{"compound": "monoclinic CoGe₂Ni₂PdSi₂", "space_group": "Pm, #6", "system": "m/n superlattice, m = 1, n = 1", "method": "PET-OMat-S (machine-learned potential)", "bulk modulus [GPa]": 151}
{"compound": "monoclinic O₄TaY", "space_group": "P2₁, #4", "method": "MACE-MPA-0 (machine-learned potential)", "energy of formation [eV/atom]": -3.35, "observed": "O4TaY (M' monoclinic, P2/c): formation enthalpy -2067 kJ/mol (powder, 298 K, oxide melt solution calorimetry with literature oxide enthalpies)"}
{"compound": "SSeV", "system": "two-dimensional (2D) nanosheet, bilayer, 180° twist, Se on top of Se", "method": "LDA (VWN)", "net moment [μB/atom]": 0.00}
{"compound": "InAlP2", "space_group": "Pmc21", "method": "DFT-PBEsol", "hole mass (harmonic mean over directions) [m_e]": 0.315}
{"compound": "ZrSe2", "space_group": "P-3m1", "method": "HSEsol", "remark": "doubtful: the step to a band edge, which was taken from another method's bands, may not hold here", "computed band gap [eV]": 0.59, "observed": "band gap 1.1 eV (1T)"}
{"compound": "Al3Ga3Sb2As4", "space_group": "Pm", "system": "1 + 1 superlattice", "method": "DFT-r2SCAN", "remark": "doubtful: it includes the strain energy of another functional's geometry", "energy of formation [eV/atom]": -0.40}
{"compound": "Ta2AsP", "space_group": "Imm2", "method": "DFT-PBE", "volume [Å³/atom]": 16.8}
{"compound": "orthorhombic BrClCsISn", "space_group": "Pmmm, #47", "system": "m/n superlattice, m = 1, n = 1", "method": "DFT-PBE", "remark": "doubtful: it includes the strain energy of another functional's geometry", "energy of formation [eV/atom]": -1.24}
{"compound": "Sb₂SeTe₂", "system": "two-dimensional (2D) nanosheet, two monolayers stacked with a 180° twist, tellurium above selenium", "method": "PBE+D3", "remark": "doubtful", "electron affinity [eV]": 4.96}
{"compound": "GeSb₂Se₄", "system": "two-dimensional (2D) nanosheet", "method": "DFT-HSE06", "computed band gap [eV]": 0.29}
{"compound": "trigonal C₄GeSiSn₂", "space_group": "P3m1, #156", "system": "m/n superlattice, m = 2, n = 2", "method": "PBEsol+D3(BJ)", "hole mass (harmonic mean over directions) [m_e]": 0.400}
{"compound": "MoSSe", "system": "sheet, two layers, parallel, S over a hollow", "method": "DFT-r2SCAN", "remark": "doubtful", "electron affinity [eV]": 3.71}
{"compound": "GaSe", "system": "two-dimensional (2D) nanosheet, two monolayers stacked with a 180° twist, selenium over hollow sites", "method": "HSEsol", "computed band gap [eV]": 2.22}
{"compound": "EuCd2As2", "space_group": "P-3m1", "method": "RPBE", "largest spin moment on one atom [μB]": 6.967}
{"compound": "InGaTe2", "system": "sheet, two layers, turned 180°, Te over a hollow", "method": "PBE+D3", "remark": "doubtful", "electron affinity [eV]": 4.23}
{"compound": "MgCl2", "system": "sheet, two layers, parallel, Cl over a deeper Cl", "method": "r²SCAN+D4", "electron affinity [eV]": 1.80}
{"compound": "orthorhombic AlW₂", "space_group": "Fmmm, #69", "method": "DFT-PBEsol", "density [g/cm³]": 14.26, "mean distance to the nearest neighbour [Å]": 2.677, "lattice constant a [Å]": 3.151, "lattice constant b [Å]": 4.474, "lattice constant c [Å]": 13.04, "mean distance from Al to its 8 nearest neighbours [Å]": 2.706}
{"compound": "tetragonal AsIn₂P", "space_group": "P4̄m2, #115", "method": "PBE0", "computed band gap [eV]": 1.41}
{"compound": "PtS₂", "system": "two-dimensional (2D) nanosheet, bilayer, one layer rotated by 180°, S over deeper-lying S", "method": "HSE06@PBE", "remark": "doubtful", "ionization energy [eV]": 6.26}
{"compound": "S₂W", "system": "two-dimensional (2D) nanosheet, bilayer, 180° twist, S on top of S", "method": "PBE+D3(BJ)", "binding energy of the two layers [J/m²]": 0.364}
{"compound": "hexagonal MnNi", "space_group": "P6̄m2, #187", "method": "DFT-r2SCAN", "remark": "doubtful", "density of states within about 0.4 eV of the Fermi level [states/eV per atom]": 1.369}
{"compound": "monoclinic Ge₄Ni₂PtRu", "space_group": "Pm, #6", "method": "MACE-MPA-0 (machine-learned potential)", "volume [Å³/atom]": 15.0}
{"compound": "rhombohedral CoPd", "space_group": "R3̄m, #166", "system": "m/n superlattice, m = 1, n = 1", "method": "DFT-PBE", "volume [Å³/atom]": 13.4}
{"compound": "chalcopyrite AgGaSe₂", "method": "DFT-r2SCAN", "density [g/cm³]": 5.600, "mean distance to the nearest neighbour [Å]": 2.480, "lattice constant a [Å]": 6.015, "lattice constant c [Å]": 11.00, "mean distance from Ga to its 4 nearest neighbours [Å]": 2.422, "observed": "density 5.84 g/cm³ (chalcopyrite, X-ray), a = 5.973, c = 10.88 Å (chalcopyrite)"}
{"compound": "ferroelectric LiNbO₃", "space_group": "R3c, #161", "method": "AM05", "computed band gap [eV]": 3.34, "observed": "band gap 4.2 eV (trigonal, single crystal)"}
{"compound": "monoclinic AlAsScTa", "space_group": "Pm, #6", "method": "DFT-PBE", "volume [Å³/atom]": 17.6}
{"compound": "GeHgSe₂", "system": "two-dimensional (2D) nanosheet, parallel bilayer, Se-on-Se stacking", "method": "rev-vdW-DF2", "remark": "doubtful: the smearing may have much effect on the result", "electron affinity [eV]": 5.57}
{"compound": "tetragonal BaF₄Sr", "space_group": "P4/mmm, #123", "system": "m/n superlattice, m = 1, n = 1", "method": "DFT-HSE06", "computed band gap [eV]": 8.37}
{"compound": "alpha-Ti", "space_group": "P6₃/mmc, #194", "method": "AM05", "remark": "doubtful: the average over energy may be far from the value at the Fermi level itself, and can even change the other way", "density of states within about 0.4 eV of the Fermi level [states/eV per atom]": 1.184}
{"compound": "BiSbSeTe₂", "system": "two-dimensional (2D) nanosheet, parallel bilayer, Te-on-Te stacking", "method": "PBE+D3(BJ)", "computed smallest direct gap [eV]": 0.731}
{"compound": "rhombohedral CoIr", "space_group": "R3̄m, #166", "system": "m/n superlattice, m = 2, n = 2", "method": "DFT-PBE", "density [g/cm³]": 16.05, "mean distance to the nearest neighbour [Å]": 2.536, "lattice constant a [Å]": 2.669, "lattice constant c [Å]": 25.26, "mean distance from Ir to its 12 nearest neighbours [Å]": 2.677, "mean distance from Co to its 12 nearest neighbours [Å]": 2.603}
{"compound": "B2 KCl", "space_group": "Pm-3m", "method": "DFT-PBE", "longitudinal speed of sound in a polycrystal [km/s]": 3.809, "transverse speed of sound in a polycrystal [km/s]": 2.057, "elastic Debye temperature [K]": 225.6, "observed": "KCl (Fm-3m): longitudinal speed of sound 3.92 km/s (300 K, isotropic average from single-crystal constants), Debye temperature 227 K (from elastic constants at ordinary temperatures); KCl (sylvite, Fm-3m): transverse speed of sound 2.18 km/s (isotropic polycrystal average)"}